B2NP (space group P3m1), +3% uniaxial strain along [0001] / GFN1-xTB (tight binding) / calculated smallest direct gap: 1.006 eV
beta′-AgZn (space group Pm-3m, No. 221) / PBE / density of states within about 0.2 eV of the Fermi level: 0.253 states/eV per atom / mean Fermi velocity: 13.94 10⁵ m/s / shear modulus (Hill average): 21.01 GPa / Young's modulus (Hill average): 58.52 GPa / elastic constant C11: 95.83 GPa / elastic constant C12: 88.79 GPa; vs observed: C11 = 101.9 GPa (ultrasonic pulse-echo data of Matsuo 1980)
Ba2 Bi1 O6 Ta1 (space group P4/mmm, No. 123), at 2.5 GPa / r2SCAN / calculated band gap: 0.0 eV; vs observed: Ba2 Bi1 O6 Ta1 (R-3): band gap = 3.2 eV (film, 40 nm, optical absorption)
Hf2 Pt2 S5 Se3, 2D sheet, +3% biaxial strain in its plane / PBEsol / hole mass (harmonic mean over directions): 1.274 m_e / mean in-plane stress, positive in tension: 2.193 N/m
Ag1 F6 Ge1 (space group P-1, No. 2) / SevenNet-l3i5 (machine-learned potential) / energy of formation: -2.0 eV/atom
1T-TiSe2, at 3 GPa / PBE+D3(BJ) / density of states within about 0.2 eV of the Fermi level: 0.316 states/eV per atom / mean Fermi velocity: 4.591 10⁵ m/s
As1 Na2 P1 Re2 (space group P4mm, No. 99) / PBE / lattice constant a: 3.967 Å / lattice constant c: 7.199 Å / density: 7.687 g/cm³ / mean distance to the nearest neighbour: 2.642 Å / shortest distance from As to its first shell of neighbours: 2.547 Å / longest distance from As to its first shell of neighbours: 2.547 Å
Au2AgCu (space group Fm-3m) / PBE / volume: 17 Å³/atom
rutile GeO2 (space group P4_2/mnm, No. 136), started as rutile / MACE-MPA-0 (machine-learned potential) / volume: 10 Å³/atom; vs observed: volume = 9.20 Å³/atom (diffraction)
anatase (TiO2), +0.5% biaxial strain in the (110) plane / RPBE / energy relative to the unstrained cell: 0.391 meV/atom / mean in-plane stress, positive in tension: 1.006 GPa
Si6 Sn5 (space group C2/c, No. 15), at 2 GPa / PBEsol / lattice constant a: 8.962 Å / lattice constant b: 8.624 Å / lattice constant c: 11.93 Å / density: 5.551 g/cm³ / mean distance to the nearest neighbour: 2.569 Å / shortest distance from Sn to its first shell of neighbours: 2.718 Å
Al2 Ba1 O6 Sn1 (space group P4/mmm, No. 123) / PBE / volume: 11 Å³/atom
Al1 As4 B3 (space group Imm2, No. 44) / r²SCAN+rVV10 (remark: doubtful: the average over energy may be far from the value at the Fermi level itself, and can even change the other way) / density of states within about 0.4 eV of the Fermi level: 0.139 states/eV per atom
WMoN2Br2 (space group P-6m2), at 5 GPa / LDA / density of states within about 0.2 eV of the Fermi level: 0.581 states/eV per atom
Se6 Ti1 Zr2 (space group P-3m1, No. 164) / PBE / density: 5.998 g/cm³ / mean distance to the nearest neighbour: 2.656 Å / lattice constant a: 4.960 Å / lattice constant c: 9.149 Å / mean distance from the Se site to its first shell of neighbours: 3.068 Å
Co2 Ru1 Si1 (space group Fm-3m, No. 225) / PBE (remark: doubtful) / volume: 12 Å³/atom
Co4 N1 (space group Pm-3m, No. 221), +1.12% shear strain between [001] and [110] / PBEsol / net moment: 1.3 μB/atom
Hf1 Se2 Sn1 Te2, 2D sheet / PBEsol / work function: 5.5 eV
O6 Pb1 Sr1 Ti2 (space group Fm-3m, No. 225), -2% uniaxial strain along [001] / r2SCAN / volume: 12 Å³/atom
Pb4 S4 Sn1 Te1 (space group R3m, No. 160), +4.5% uniaxial strain along [010] / HSE03 (remark: doubtful: the gap is so narrow that the bands may be crossed or inverted) / calculated band gap: 0.1 eV
Al4TeSe2S (space group P3m1), +0.75% shear strain between [1-100] and [0001] / r²SCAN+rVV10 / energy relative to the unstrained cell: 0.034 meV/atom / shear stress: 0.063 GPa
Ge1 Hf1 O8 Si2 (space group P3m1, No. 156) / r2SCAN / hole mass (harmonic mean over directions): 1.757 m_e
F8 Hf1 Sn1 (space group P2, No. 3) / PBE+D3(BJ) (remark: doubtful) / hole mass (harmonic mean over directions): 5.223 m_e
Mo1 N4 Nb2 Zr1 (space group Cm, No. 8), +2% biaxial strain in the (100) plane / LAK / density of states within about 0.2 eV of the Fermi level: 0.221 states/eV per atom